Computed values

## La1 Nb7 O19 in P321
r2SCAN+rVV10 results
volume per atom: 12.5 Å^3/atom
measured: volume 12.58 Å³/atom (diffraction)